DFT results

According to r²SCAN, hexagonal V3CN2 (space group P63/mmc, no. 194) has a volume per atom of 8.8 Å³ per atom.
At the r²SCAN level, orthorhombic VCo2Ni6Si2 (space group Immm, no. 71) shows a volume per atom of 11.1 Å³ per atom.
According to r²SCAN+rVV10, orthorhombic CoTiW2S6 (space group Cmcm, no. 63) has a volume per atom of 16.3 Å³ per atom.
According to r²SCAN, tetragonal manganese orthogermanate (space group I-42d, no. 122) has a volume per atom of 13.0 Å³ per atom.
According to r²SCAN+rVV10, YReNSeF2 (space group P-1) has a volume per atom of 14.6 Å³ per atom.
At the r²SCAN level, trigonal AlTiN (space group P-3m1, no. 164) shows a volume per atom of 11.7 Å³ per atom.
According to r²SCAN, triclinic Ge2ON2 (space group P-1, no. 2) has a volume per atom of 10.2 Å³ per atom. Measurements on Ge2ON2 (Cmc21) find a volume of 13.68 Å³/atom (diffraction).
According to r²SCAN, orthorhombic LiMgCr6GaC3 (space group Ama2, no. 40) has a volume per atom of 12.2 Å³ per atom.
At the r²SCAN level, Nb5Co4Ge (space group P1) shows a volume per atom of 14.7 Å³ per atom.
According to r²SCAN, La3Ag3Al2 (space group P21/m) has a volume per atom of 25.2 Å³ per atom.
At the r²SCAN+rVV10 level, tetragonal ZnBe2S3 (space group I-4, no. 82) shows a volume per atom of 15.9 Å³ per atom.
At the r²SCAN level, monoclinic NaAlTe2 (space group C2/c, no. 15) shows a volume per atom of 31.4 Å³ per atom.
At the r²SCAN+rVV10 level, trigonal Co2GaTaS6 (space group P-3m1, no. 164) shows a volume per atom of 16.7 Å³ per atom.
At the HSE level, orthorhombic Bi4Tc3O12 (space group Aea2, no. 41) shows a volume per atom of 13.3 Å³ per atom.
At the vdW-DF-cx level, monoclinic GeReSeS2 (space group P21/c, no. 14) shows a volume per atom of 19.6 Å³ per atom.
At the r²SCAN+rVV10 level, monoclinic Pb2ZrO5 (space group P21, no. 4) shows a volume per atom of 14.2 Å³ per atom.
At the r²SCAN+rVV10 level, tetragonal FeTa2Te6 (space group P4/mmm, no. 123) shows a volume per atom of 25.5 Å³ per atom.
At the r²SCAN level, MnCoNi2Ge2 (space group Pmma) shows a volume per atom of 12.1 Å³ per atom.
According to r²SCAN+rVV10, monoclinic Pt3CTe (space group P21, no. 4) has a volume per atom of 17.5 Å³ per atom.
At the r²SCAN+rVV10 level, monoclinic YAu3P2 (space group C2/m, no. 12) shows a volume per atom of 22.1 Å³ per atom.
At the r²SCAN level, Ca2MoCu (space group Pmc21) shows a volume per atom of 27.8 Å³ per atom.
According to r²SCAN+U, cubic manganese difluoride (space group Fd-3m, no. 227) has a volume per atom of 32.2 Å³ per atom. As measured, MnF2 (P42/mnm) has a volume of 13.10 Å³/atom (diffraction).
According to r²SCAN, tetragonal RuSi2 (space group P4/mmm, no. 123) has a volume per atom of 14.3 Å³ per atom.
According to r²SCAN+rVV10, tetragonal Pb5Ti6SnO18 (space group P4mm, no. 99) has a volume per atom of 12.8 Å³ per atom.